Calculated properties

EAM (force field) predicts that Pd3Cu (space group P6_3/mmc, No. 194) has a single-crystal elastic constant C44 of 35.15 GPa, an isotropic Poisson ratio (VRH) of 0.375, a longitudinal wave velocity of the polycrystalline aggregate of 4.611 km/s, a transverse sound velocity vt of the polycrystalline aggregate of 2.063 km/s and a θD from elastic constants of 286.2 K. r²SCAN predicts that aluminium (Al) (uniaxially strained by -1.2% along [111]) has a D(E) averaged from about 0.2 eV below to about 0.2 eV above EF of 0.348 states/eV per atom, a mean carrier speed at the Fermi energy of 15.38 10⁵ m/s, a direction-averaged Drude plasma frequency of 12.38 eV, an in-plane Drude plasma frequency of 12.49 eV, a ħω_p,c of 12.18 eV and a direction-averaged ρλ of 5.288 10⁻¹⁶ Ω m². In the lab, unstrained Al (Fm-3m) shows a plasma energy of 12.5 eV (by fitting optical data), a plasma energy of 12.3 eV (Drude fit to optical data) and a product of resistivity and mean free path of 7.6 10⁻¹⁶ Ω m² (single crystal, by Fuchs' model, residual resistivity against thickness). In the lab, unstrained Al (fcc, Fm-3m) shows a plasma energy of 14.75 eV (optical). LDA (VWN) predicts that BaFe2C2 (space group I4/mmm) (-1.5% biaxial strain in the (001) plane) has a D(E) averaged from about 0.2 eV below to about 0.2 eV above EF of 0.790 states/eV per atom. r2SCAN+rVV10 gives Ta5Cr (space group C2/m) (+1% uniaxial strain along [001]) a cell volume per atom of 16.9 Å³/atom. PET-MAD-S 1.6 (machine-learned potential) gives In2Al5As5Bi2 (space group R3m) a Hill shear modulus of 28.20 GPa, a Young's modulus (Voigt–Reuss–Hill average) of 72.60 GPa, a single-crystal elastic constant C11 of 100.2 GPa, a single-crystal elastic constant C12 of 37.25 GPa, a single-crystal elastic constant C13 of 30.32 GPa and a single-crystal elastic constant C33 of 115.4 GPa. r²SCAN predicts that In3AlP4 (space group R3m, No. 160) has an enthalpy of formation of -0.45 eV/atom. r²SCAN gives Ge3Si2 (space group R-3m, No. 166) (+3% biaxial strain parallel to (0001)) (remark: without LO-TO splitting) a top zone-centre optical mode of 446 1/cm. optB86b-vdW gives Si2Sb2Te5Se (space group P1, No. 1) a cell volume per atom of 31.2 Å³/atom. B1WC gives Lu2ScF9 (space group R-3, No. 148) (remark: doubtful: it includes the strain energy of another functional's geometry) a formation energy referenced to the P-3m1 phases of LuF3 and ScF3 of 4.566 meV/atom. PET-OMAD-S (machine-learned potential) predicts that SrPdAg4 (space group P-6m2) (-3% biaxial strain in the (10-10) plane) has a lowest zone-centre optic mode frequency (negative when imaginary) of 49.63 1/cm. PBEsol+DMFT predicts that ZrFe5 (space group F-43m) (at 5 GPa) has a calculated bandgap energy of 0.00 eV. PET-OMAD-S (machine-learned potential) gives HfZr3Au2 (space group P4mm, No. 99) an enthalpy of formation of -0.44 eV/atom. GGA-PBEsol gives TiNbN (space group P4/nmm) an enthalpy of formation of -1.24 eV/atom. EAM (force field) predicts that AgNi (space group Pm-3m, No. 221) (remark: without LO-TO splitting) has a top zone-centre optical mode of 204 1/cm. r²SCAN gives ZrV4Hf (space group F-43m, No. 216) (keeping the ZrV4W lattice) (remark: doubtful: the average over energy may be far from the value at the Fermi level itself, and can even change the other way) a D(E) averaged from about 0.2 eV below to about 0.2 eV above EF of 1.759 states/eV per atom. HSE predicts that NaSrGaF6 (space group P312, No. 149) has a unit cell dimension a of 5.492 Å, a cell parameter along the c axis of 5.080 Å and a calculated density of 3.684 g/cm3.